First-principles data

monoclinic cesium chloride (Cs<sub>6</sub>Cl<sub>5</sub>) in No. 12
functional: HSE06
theoretical min. direct gap: 0.90 eV

CoSb2-type rhodium diphosphide
functional: GW (G0W0@r2SCAN)
theoretical min. direct gap: 1.05 eV
theoretical E<sub>gap</sub> with SO coupling: 0.73 eV
theoretical min. direct gap (incl. SOC): 1.05 eV
experiment: optical gap = 1.0 eV (300 K, direct, approximate)

SrYCuTe₂Se in Cmcm
functional: GW (G0W0@r2SCAN)
theoretical min. direct gap: 2.04 eV
theoretical E<sub>gap</sub> with SO coupling: 1.52 eV
theoretical min. direct gap (incl. SOC): 1.93 eV

hexagonal Ba<sub>3</sub>V<sub>2</sub>O<sub>3</sub>S<sub>4</sub> in No. 173
functional: HSE06
theoretical min. direct gap: 2.13 eV

monoclinic molybdenum oxide (Mo<sub>4</sub>O<sub>11</sub>) in No. 9
functional: HSE06
theoretical min. direct gap: 0.49 eV

Ruddlesden-Popper distrontium titanate, geometry optimized with r2SCAN
functional: G0W0@PBE
theoretical min. direct gap: 4.08 eV

delafossite YCuO<sub>2</sub> in No. 166
functional: GW (G0W0@r2SCAN)
theoretical min. direct gap: 4.32 eV
Z factor at the valence band edge: 0.69
QP renormalization factor Z<sub>CBM</sub>: 0.80
theoretical E<sub>gap</sub> with SO coupling: 4.18 eV
theoretical min. direct gap (incl. SOC): 4.29 eV
experiment: YCuO2 (phase not stated): optical gap = 3.5 eV

cubic tantalum manganese ruthenium germanide (TaMnRuGe) in No. 216
functional: GW (G0W0@HSE06)
theoretical min. direct gap: 0.73 eV

LaVO4 in P21/c, on the r2SCAN structure
functional: G0W0@PBE
theoretical min. direct gap: 5.57 eV

rhombohedral dibismuth triselenide in No. 166
functional: HSE06, corrected for spin-orbit coupling
theoretical min. direct gap: 0.60 eV
experiment: band gap = 0.28 eV (tetradymite type)

tetragonal AgIn<sub>2</sub>AsTe<sub>2</sub> in No. 119
functional: GW (G0W0@HSE06)
theoretical min. direct gap: 0.74 eV

ErVO3 in Pnma
functional: HSE06
remark: 4f levels left out
theoretical min. direct gap: 2.44 eV

triclinic silver rhodium vanadium selenide (Ag<sub>2</sub>RhV<sub>2</sub>Se<sub>6</sub>) in No. 2
functional: HSE06
theoretical min. direct gap: 1.44 eV

cotunnite-type thorium disulphide
functional: GW (G0W0@r2SCAN)
theoretical min. direct gap: 2.07 eV
theoretical E<sub>gap</sub> with SO coupling: 2.00 eV
theoretical min. direct gap (incl. SOC): 2.00 eV

β-Ag<sub>8</sub>SnSe<sub>6</sub>, geometry optimized with r2SCAN
functional: G0W0@HSE06
remark: it relaxed far from the starting structure
theoretical min. direct gap: 1.14 eV
experiment: band gap = 0.8 eV (powder, optical absorption)

Sr3Cu2Sc2O5S2 in I4/mmm, on the r2SCAN structure
functional: G0W0@r2SCAN
theoretical min. direct gap: 3.33 eV
experiment: band gap = 3.14 eV (undoped)

Ca2AgBiS4 in Fmm2
functional: GW (G0W0@r2SCAN)
theoretical min. direct gap: 1.59 eV
Z factor at the valence band edge: 0.76
QP renormalization factor Z<sub>CBM</sub>: 0.79
theoretical E<sub>gap</sub> with SO coupling: 0.84 eV
theoretical min. direct gap (incl. SOC): 0.92 eV

spinel zinc iron oxide
functional: HSEsol
theoretical min. direct gap: 2.71 eV
experiment: smallest direct gap = 2.33 eV (spinel, ceramic, optical, partially inverted spinel, diffuse reflectance)

LaRuSbO6 in P312
functional: HSE06
theoretical min. direct gap: 2.03 eV

rhombohedral manganese zirconium bromide (MnZr<sub>6</sub>Br<sub>12</sub>) in No. 148
functional: r2SCAN+rVV10
theoretical min. direct gap: 0.26 eV

monoclinic CaLaMgTaO<sub>6</sub> in No. 7
functional: GW (G0W0@r2SCAN)
theoretical min. direct gap: 6.52 eV
theoretical E<sub>gap</sub> with SO coupling: 6.44 eV
theoretical min. direct gap (incl. SOC): 6.47 eV

monoclinic potassium protactinium tin sulfide (K<sub>2</sub>PaSnS<sub>4</sub>) in No. 10
functional: r2SCAN+rVV10
theoretical min. direct gap: 0.71 eV

tetragonal cesium calcium chloride (Cs<sub>3</sub>Ca<sub>2</sub>Cl<sub>6</sub>) in No. 139
functional: HSE06
theoretical min. direct gap: 1.61 eV

stannite CZGeSe, geometry optimized with HSE06
functional: G0W0@r2SCAN, plus r2SCAN's shift by spin-orbit coupling
theoretical min. direct gap: 0.65 eV
experiment: Cu2ZnGeSe4 (I-4): band gap = 1.38 eV (powder, diffuse reflectance)